With MACE-MPA-0 (machine-learned potential), we obtain for Ga2TaSbO8 (space group Cmmm) (at 6 GPa) a V/N of 10.9 Å³/atom.

Calculations on MoSn3S7Te (space group P3m1) with vdW-DF3-opt2 yield a V/N of 22.6 Å³/atom.

With PBEsol, we obtain for Hf6PtSn (space group P-3) (+1.5% biaxial strain in the (0001) plane) a V/N of 20.2 Å³/atom.

With LAK, we obtain for SrLu2HfO6 (space group R-3) a V/N of 15.2 Å³/atom.

Calculations on NbW2Mo4 (space group C2/m) with PBEsol yield a V/N of 15.7 Å³/atom.

With PBEsol, we obtain for Ce2AsCl2I (space group P4mm) (+1% uniaxial strain along [001]) a V/N of 24.9 Å³/atom.

Experimentally, C18H4F4N4S4 (P-1) at ambient pressure has a volume of 12.15 Å³/atom (93 K, diffraction). Calculations on C18H4F4N4S4 (space group P-1) (at 4.5 GPa) with r2SCAN+rVV10 yield a V/N of 10.0 Å³/atom.

With rev-vdW-DF2, we obtain for Nb2SSeTe2 (space group P3m1) (P3m1 order with 8% unlike pairs) a V/N of 23.7 Å³/atom.

With LDA, we obtain for In2BiSb (space group P-4m2) a V/N of 35.6 Å³/atom.

Calculations on Sr2Au4AgSn3 (space group P-4m2) (+1% biaxial strain in the (001) plane) with HSE06 yield a V/N of 24.9 Å³/atom.

Calculations on RhAsS (space group Pmn21) with r2SCAN yield a V/N of 16.8 Å³/atom.

Calculations on ZrIrNiSn (space group R3m) (-2.4% uniaxial strain along [11-20]) with PET-MAD-S 1.6 (machine-learned potential) yield a V/N of 16.8 Å³/atom.

Calculations on YSc4Pt5 (space group P4/mmm) with MACE-MPA-0 (machine-learned potential) yield a V/N of 18.6 Å³/atom.

With LDA, we obtain for zirconium titanate (space group C2/m) a V/N of 12.5 Å³/atom.

With MS-B86bl, we obtain for V2CrTi (space group P4/mmm) a V/N of 13.5 Å³/atom.

Measurements on Ga (Cmcm) find a volume of 18.63 Å³/atom (220 K, diffraction). With r2SCAN, we obtain for hcp Ga (space group P63/mmc) a V/N of 17.9 Å³/atom.